compound & space group & case & method & remark & result & measured \\
\hline
Ga3AlSb4 & P3m1 & - & DFT (PBEsol) & - & theoretical bandgap 0.0 eV & - \\
Co4 Lu1 Y1 & F-43m, #216 & [110] axis strained uniaxially by +1% & DFT (PBE) & - & net spin moment 0.6 μB/atom & - \\
Al1 Sb1 & - & - & HSE06@PBE & - & theoretical bandgap 1.8 eV & band gap 1.58 eV (zincblende, 300 K) \\
Pb3SnSeTe3 & P4/mmm & - & GFN1-xTB (tight binding) & without LO-TO splitting & maximum zone-center phonon frequency (no LO-TO splitting) 174 1/cm & - \\
Ba3CaAs2O & P4/mmm & - & DFT (PBEsol) & - & ΔH_f -1.4 eV per atom & - \\
Ge1 Ni1 Pt1 Si1 & Pm, #6 & +1% (010) biaxial strain & r2SCAN meta-GGA & - & theoretical bandgap 0.0 eV & - \\
Li2 O3 Ti1 & Immm, #71 & - & BLYP & - & atomic volume 9 Å^3/atom & Li2 O3 Ti1 (C2/c): volume 8.86 Å³/atom (diffraction) \\
Al1 Sb1 V6 & Pm-3, #200 & - & DFT-LDA & doubtful: it includes the strain energy of another functional's geometry & ΔH_f -0.2 eV per atom & - \\
Ba2 O9 Sr1 Zr3 & P4/mmm, #123 & - & DFT (PBE) & - & G_Hill 90.16 GPa; E_VRH 225.5 GPa; elastic stiffness constant C11 297.0 GPa; elastic stiffness constant C12 78.18 GPa; elastic stiffness constant C13 76.89 GPa & - \\
Ge1 N4 Si2 & R3m, #160 & pressurized to 2.5 GPa & HSE06@PBE & - & theoretical bandgap 4.0 eV & - \\
Cd1 Ge1 Mg1 O6 Sn1 & R3, #146 & -3% (0001) biaxial strain & vdW-DF-cx & - & theoretical E_g^dir 1.417 eV & - \\
LuLaIr6B4 & P6/mmm & - & PET-OMat-S (machine-learned potential) & - & incompressibility 242 GPa & - \\
Fe4 Pd1 Pt3 & Cmmm, #65 & -0.5% (010) biaxial strain & DFT (PBE) & - & cell length a 5.419 Å; cell length b 10.92 Å; lattice parameter c 3.747 Å; theoretical density 13.71 g/cc; mean nearest-neighbour (NN) spacing 2.683 Å; smallest first-neighbour distance of palladium 2.689 Å & - \\
Ge1 I2 La1 Y1 & - & two-dimensional structure, both in-plane lattice constants changed by +0.75% & r2SCAN meta-GGA & - & orientationally averaged effective hole mass (harmonic average) 0.552 m0; total energy per atom referenced to zero strain 0.903 meV per atom; mean in-plane stress (σ_xx + σ_yy)/2 (negative in compression) 0.612 N/m & - \\
Dy1 Y1 & R-3m, #166 & - & DFT-LDA & - & net spin moment 2.3 μB/atom & - \\
RuSe2 & Pa-3 & - & HSEsol & - & theoretical E_g^dir 1.245 eV & - \\
Cl4 F2 Zr3 & - & two-dimensional structure, uniaxial ΔL/L_0 = +1.5% along the in-plane direction orthogonal to a shortest lattice vector & PW91 & doubtful & electron effective mass 1.26 m0 & - \\
Mo1 Se4 W1 & P-3m1, #164 & - & DFT (PBEsol) & - & electron effective mass 0.56 m0 & - \\
Ba1 O9 Sn3 Sr2 & P4/mmm, #123 & +0.8% (001) biaxial strain & DFT (PBEsol) & - & electron effective mass 0.18 m0 & - \\
beta-Lu2Si2O7 & - & [100] axis strained uniaxially by -2.4% & PET-OMat-S (machine-learned potential) & - & atomic volume 13 Å^3/atom & unstrained Lu2Si2O7 (C2/m): volume 12.51 Å³/atom (293 K, diffraction) \\
MgLa2WO6 & R-3 & - & DFT (PBE) & - & atomic volume 13 Å^3/atom & - \\
MnPt3Ni2 & P2/m & - & DFT (PBEsol) & doubtful & net spin moment 0.6 μB/atom & - \\
SrTiO3 & Amm2 & - & RPBE & - & electron effective mass 0.73 m0 & SrTiO3 (Pm-3m): electron mass 1.5 mₑ (a cyclotron mass, at a low temperature, by quantum oscillations, on electron-doped single crystals) \\
zinc-blende SiGe & - & - & r2SCAN meta-GGA & - & atomic volume 21 Å^3/atom & - \\
Ge2 Hf1 Si2 Ti3 & Pm, #6 & [100] axis strained uniaxially by +1% & DFT (PBEsol) & - & maximum first-shell Ti–neighbour separation r_max 2.934 Å; mean ε_trans -0.240 % & - \\
Hf1 O6 Sr2 Ti1 & Amm2, #38 & - & LDA+U & doubtful & atomic volume 13 Å^3/atom & - \\
Ge1 Pd4 Si1 & C2/m, #12 & - & optB86b-vdW & - & ΔH_f -0.5 eV per atom & - \\
Al1 As2 Ga3 P2 & Cm, #8 & [001] axis strained uniaxially by +1.5% & GW (G0W0@PBE) & - & theoretical bandgap 1.7 eV & - \\
Sr2SeSO6 & Pm & - & MACE-MPA-0 (machine-learned potential) & - & incompressibility 55 GPa & - \\
Ga3PAs2 & P3m1 & -3% uniaxial strain along [1-100] & DFT (PBEsol) & - & atomic volume 21 Å^3/atom & - \\
Al2 Ba1 Hf1 O6 & P4/mmm, #123 & - & r2SCAN meta-GGA & - & orientationally averaged effective hole mass (harmonic average) 2.015 m0 & - \\
bridgmanite (MgSiO3) & - & - & rigid-ion Morse (force field) & - & structural energy difference relative to the P21/c form 169.2 meV per atom & - \\